SnSSe (Cm, no. 8), free-standing 2D crystal, 2L | HSE06 hybrid DFT | computed band gap 1.54 eV [experiment: SnSSe (alloy, P-3m1): band gap = 1.59 eV (nanostructure, diffuse reflectance)]
AlB₅N₆ (Cm, no. 8), free-standing 2D crystal, 1 monolayer | HSE06@PBE | computed band gap 4.69 eV
ferroelectric NaNO₂ | HSE06@PBE | computed smallest direct gap 4.605 eV [experiment: optical gap = 3.14 eV (293 K)]
HfWN2 (P-6m2), O substituting for N, 5.56% O | GGA-PBE | lattice constant a 2.950 Å | lattice constant c 5.901 Å | mean distance from the doped site to its 6 nearest neighbours 2.280 Å | change in volume per atom 0.167 %
HfZr₂N₃ (P3̄m1, no. 164) | r2SCAN+SOC | density of states within about 0.2 eV of the Fermi level 0.298 states/eV per atom
Zr₂Pt₂GeSi (R3m, no. 160), (112̄0) slab, 8.7 Å thick layer | GGA-PBEsol (remark: doubtful: it includes the strain energy of another functional's geometry) | surface energy 2.24 J/m2
2H-TaS₂, free-standing 2D crystal, 5L | PBE+D3(BJ) | mean distance to the nearest neighbour 2.467 Å | height between the outermost atoms 26.60 Å | mean spacing of the layers 5.865 Å
Li₃In (I4/mmm, no. 139) | PET-OMAD-S (machine-learned potential) | formation energy -0.25 eV/atom